Calculations on SnSi3C4 (P-43m) (-0.8% uniaxial strain along [111]) with GFN1-xTB (tight binding) (remark: doubtful) yield a direction-averaged hole mass mh (harmonic mean) of 1.060 m₀.
Calculations on GeSnSe4 (Imma) with MS2 (remark: doubtful: it includes the strain energy of another functional's geometry) yield a heat of formation of -0.25 eV/atom.
As measured, AuZn (Pm-3m) has a volume of 16.23 Å³/atom (diffraction). With DFT (PBEsol), we obtain for B2 AuZn (Pm-3m) a V/N of 15.3 Å^3/atom.
Calculations on AlGa2P3 (P3m1) with DFT (r2SCAN) yield an elastic constant C33 of 184.8 GPa, an elastic constant C44 of 49.15 GPa, a Poisson's ratio (Hill) of 0.242, a calculated Vickers hardness (empirical relation) of 8.413 GPa, a polycrystalline P-wave velocity of 6.804 km s⁻¹ and a vt (polycrystal) of 3.971 km s⁻¹.
With PET-MAD-S 1.6 (machine-learned potential), we obtain for monoclinic ordered Hf0.125Ti0.875Si (Pm, no. 6) (uniaxial [100] strain of -2.4%) an elastic strain energy of 7.580 meV atom⁻¹ and a uniaxial stress (tension positive) of -6.746 GPa.
With DFT (PBEsol), we obtain for a two-dimensional (2D) nanosheet of ordered WSe1.75S0.25 a mean nearest-neighbour (NN) spacing of 2.481 Å, a vertical distance between the top and bottom atoms of 3.393 Å, a lattice parameter along the a axis of 6.511 Å and a mean W-site bond distance (CN = 6) of 2.509 Å.
With DFT (LDA), we obtain for PbSn4SeTe4 (I4/mmm) (-1% biaxial strain in the (001) plane) an elastic strain energy of 2.794 meV atom⁻¹ and a mean in-plane stress σ∥ (positive = tensile) of -1.546 GPa.
Calculations on hexagonal Zn2AgAuPd2 (P-6m2, no. 187) with DFT (PBE) yield a heat of formation of -0.27 eV/atom.
Calculations on monoclinic HfGeO4 (C2/m, no. 12) (lattice parameters set to HfTiO4 values) with DFT (r2SCAN) (remark: without LO-TO splitting) yield a highest phonon wavenumber at q = 0 (without LO–TO splitting) of 938 1/cm.
Calculations on rhombohedral ZrCrCN (R3m, no. 160) (biaxial ε∥ = -1.5%, (0001) plane) with DFT (LDA) (remark: not the ground state) yield a magnetic moment per atom of 0.46 μ_B/atom.
With DFT (LDA), we obtain for orthorhombic ZnCd2S2Se (Imm2, no. 44) (biaxial ε∥ = -0.8%, (010) plane) a V/N of 23.2 Å^3/atom.
With PET-OMat-S (machine-learned potential), we obtain for monoclinic Mg4CaBaSb4 (P2/m, no. 10) a V/N of 31.1 Å^3/atom.
With MACE-MPA-0 (machine-learned potential), we obtain for monoclinic Al5CuCo (Cm, no. 8) (uniaxial [010] strain of +1.2%) an elastic strain energy of 0.829 meV atom⁻¹ and a uniaxial stress (tension positive) of 1.488 GPa.
Calculations on 1T-PtSe2 (P-3m1, no. 164) (under +2.25% shear between [1-100] and [0001]) with PBE+D3(BJ) (remark: without LO-TO splitting) yield a highest phonon wavenumber at q = 0 (without LO–TO splitting) of 217 1/cm.
Calculations on MnFe5 (P-3m1) (+1.5% biaxial strain in the (0001) plane) with DFT (PBEsol) yield a magnetic moment per atom of 1.92 μ_B/atom.
Calculations on tetragonal MnTiMg2O6 (P4/mmm, no. 123) with DFT (PBE) (remark: not the ground state) yield a largest on-site spin moment of 2.624 Bohr magnetons.
Calculations on pyrite-type MgTe2 (Pa-3) with DFT (r2SCAN) yield a me* of 0.51 m₀.
Calculations on rhombohedral GaBNAs (R3m, no. 160) with DFT (LDA) yield a heat of formation of -0.43 eV/atom.
With DFT (PBE), we obtain for monoclinic SnAl (C2/m, no. 12) a computed band gap Eg of 0.00 eV.
When Si3N4 (amorphous) is measured, the electron mass is 0.5 m_e (film, approximate value). Calculations on beta-Si3N4 (biaxial ε∥ = +0.75%, (11-20) plane) with SCAN yield a me* of 0.49 m₀.
With DFT (PBEsol), we obtain for dhcp Pd (P63/mmc) a lowest zone-center optical phonon frequency (negative if imaginary) of 54.43 1/cm.
In experiments on unstrained Ni0.5Pt0.5 (alloy, Fm-3m), the ordered moment is 0.28 μB (for Ni, magnetic diffuse neutron scattering). Calculations on NiPt (R-3m) (+2% biaxial strain in the (0001) plane) with DFT (PBEsol) yield a density of states N(E) averaged over approximately EF ± 0.2 eV of 1.574 states/eV per atom, an average band velocity magnitude at EF of 3.098 10⁵ m/s, a spin polarization near the Fermi level of -68.47 % and a largest on-site spin moment of 0.844 Bohr magnetons.
Measurements on unstrained MgSiO3 (R-3) find a highest zone-centre phonon of 802 cm⁻¹ (powder, 293 K, Raman spectroscopy). With rigid-ion Morse (force field), we obtain for monoclinic MgSiO3 (C2/m, no. 12) (biaxial ε∥ = -3%, (100) plane) (remark: without LO-TO splitting) a highest phonon wavenumber at q = 0 (without LO–TO splitting) of 967 1/cm.
Calculations on rhombohedral Nb5C2N3 (R-3m, no. 166) with DFT (PBEsol) yield a density of states N(E) averaged over approximately EF ± 0.2 eV of 0.433 states/eV per atom.
With DFT (PBEsol), we obtain for monoclinic ordered Ba0.5Sr0.5Si2 (P2/m, no. 10) (biaxial ε∥ = +1.5%, (010) plane) a density of states N(E) averaged over approximately EF ± 0.2 eV of 0.269 states/eV per atom, an elastic strain energy of 3.445 meV atom⁻¹ and a mean in-plane stress σ∥ (positive = tensile) of 1.614 GPa.
With vdW-DF, we obtain for PbAs2O6 (P-31m) an elastic constant C33 of 119.5 GPa, an elastic constant C44 of 36.08 GPa, a Poisson's ratio (Hill) of 0.291, a polycrystalline P-wave velocity of 5.165 km s⁻¹, a vt (polycrystal) of 2.801 km s⁻¹ and a Debye temperature (elastic) of 385.8 K.
With DFT (PBEsol), we obtain for orthorhombic Ga2InP3 (Imm2, no. 44) (under 8 GPa) a static k value of 12.2.
Calculations on a sheet of WMoSe4 (+1% biaxial strain in its plane) with DFT (PBE) yield an E_vac − E_CBM of 3.89 eV.
With GW (G0W0@PBE), we obtain for rhombohedral GeTe ((0001) biaxial strain, ε∥ = +2.25%, ε⊥ = 0) a computed minimum direct band gap of 1.022 eV.
With LAK, we obtain for Si5C3 (Pm) (at 3 GPa) a density of states N(E) averaged over approximately EF ± 0.2 eV of 0.219 states/eV per atom.
With WC, we obtain for cubic perovskite ScLaO3 (remark: doubtful: it includes the strain energy of another functional's geometry) a heat of formation of -3.53 eV/atom.
Calculations on monoclinic Ir3RhO8 (P2/m, no. 10) with vdW-DF2 yield a V/N of 11.6 Å^3/atom.